Calculated properties

- Lu2O3 (C2/c): HSE06 calculated E_gap 4.73 eV [measured: Lu2O3 (Ia-3): band gap 5.5 eV (optical edge)]